Ba3AlP3 (space group Pnma) / r2SCAN+rVV10 / volume 29.8 Å³/atom [measured: Ba3AlP3 (Cmce): volume = 30.23 Å³/atom (200 K, diffraction)]
Hf3FeZn2 (space group Cmmm) / r2SCAN meta-GGA / volume 17.2 Å³/atom